Simulation summary

| compound | symmetry | system | theory | remark | result | experiment |
|---|---|---|---|---|---|---|
| orthorhombic BaCl2 | Pnma | - | HSE06@PBE | - | calculated largest spacing between adjacent energy levels near the Fermi level 6.359 eV; calculated energy gap between occupied and unoccupied states 6.359 eV | - |
| CuAl2S4 | - | neutral S vacancy (next to 3 Cu) in a sheet, 28-atom cell | DFT (PBEsol) | - | height difference Δz between the highest and lowest atoms 9.161 Å; mean outward NN displacement Δr around the defect 0.563 Å; displacement d_max of the most displaced host atom 0.563 Å | - |
| Bi4O4TeSe | #65 | - | r2SCAN meta-GGA | - | avg. distance from Te to its 20 NNs 3.623 Å | - |
| Zr2AlN3 | #139 | (001) facet, 13.3 Å film | DFT (PBEsol) | - | mean nearest-neighbour distance 2.054 Å; film thickness measured between the outermost atomic centers 10.82 Å; minimum atomic pair distance r_min 1.934 Å | - |
| BeS2 | #66 | under +4.5% of biaxial strain in the (001) plane | DFT (PBEsol) | - | calculated largest spacing between adjacent energy levels near the Fermi level 0.958 eV; calculated energy gap between occupied and unoccupied states 0.958 eV | - |
| Pt7Au | #225 | neutral V(Au) defect, 32-atom cell | r2SCAN meta-GGA | - | average DOS within approximately ±0.4 eV of the Fermi level 1.200 states/eV per atom | - |
| SnGeSeTe | #160 | I(Te) defect, 1 in 7 | SevenNet-l3i5 (machine-learned potential) | - | energy of substitution -0.03 eV | - |
| Si2GeSn | P3m1 | - | HSE06 hybrid DFT | - | calculated largest spacing between adjacent energy levels near the Fermi level 0.364 eV; calculated energy gap between occupied and unoccupied states 0.364 eV | - |
| ordered Sc0.5In0.5N | #12 | (010) facet, 8.1 Å film | DFT (PBEsol) | - | surface formation energy 2.28 J m-2 | - |
| GaAlNAs | R3m | (11-20) surface, 3.6 Å film | r2SCAN meta-GGA | - | calculated smallest valence-to-conduction band gap at the same k-point 2.740 eV | - |
| GaB2N2As | #8 | (010) facet, 9.1 Å film | DFT (PBE) | doubtful: it includes the strain energy of another functional's geometry | surface formation energy -0.84 J m-2 | - |
| C | Fd-3m | (111) surface, 4.1 Å film, hydrogen-capped | DFT (PBEsol) | - | ionisation energy 4.11 eV | - |
| monoclinic Li2ZrO3 | #15 | (010) facet, 9.1 Å film | rigid-ion Morse (force field) | - | surface formation energy 3.01 J m-2 | - |
| BaTe | - | (110) film, about 10 Å thick, with Cd for the outermost Ba | DFT (PBEsol) | - | calculated band-gap energy 0.40 eV | - |
| ordered W0.25Mo0.75Se2 | #25 | Nb(Mo) defect (site 1 of 3), 1 in 6 | WC | doubtful: it includes the strain energy of another functional's geometry | energy of substitution -0.57 eV | - |
| LaPd2Sb2 | P4/nmm | (100) surface, 9.3 Å film | DFT-LDA | doubtful: it includes the strain energy of another functional's geometry | surface formation energy 0.99 J m-2 | - |
| HfSnSe4 | - | 2D sheet | HSEsol | doubtful: the step to a band edge, which was taken from another method's bands, may not hold here | calculated band-gap energy 0.00 eV | - |
| ZnAl2 | #164 | neutral C(i) defect, 24-atom cell | DFT (PBEsol) | - | displacement d_max of the most displaced host atom 0.088 Å | - |
| ScNb | P-6m2 | (11-20) surface, 4.6 Å film | MACE-MPA-0 (machine-learned potential) | - | surface formation energy 1.27 J m-2 | - |
| BeFeNiSi | #216 | (110) facet, 5.7 Å film | PET-OMat-S (machine-learned potential) | - | surface formation energy 2.05 J m-2 | - |
| wurtzite GaN | P63mc | - | DFT (PBE) | doubtful: it includes the strain energy of another functional's geometry | formation energy per atom -0.58 eV per atom | formation enthalpy = -100 kJ/mol, or -0.54 eV/atom |
| ordered Sn0.5Ge0.5Te | #123 | - | r2SCAN meta-GGA | - | calculated band-gap energy 0.00 eV | - |
| PtCuAl4 | #166 | Ge(Al) defect (4-fold site), 1 in 16 | r2SCAN meta-GGA | - | energy of substitution 0.69 eV | - |
| In4PSb2As | #6 | - | DFT (PBEsol) | - | density ρ 5.503 g/cm3; mean nearest-neighbour distance 2.640 Å; a 6.226 Å; b 4.418 Å; c-axis length 8.872 Å; angle β between the conventional lattice vectors a and c 90.03 degrees | - |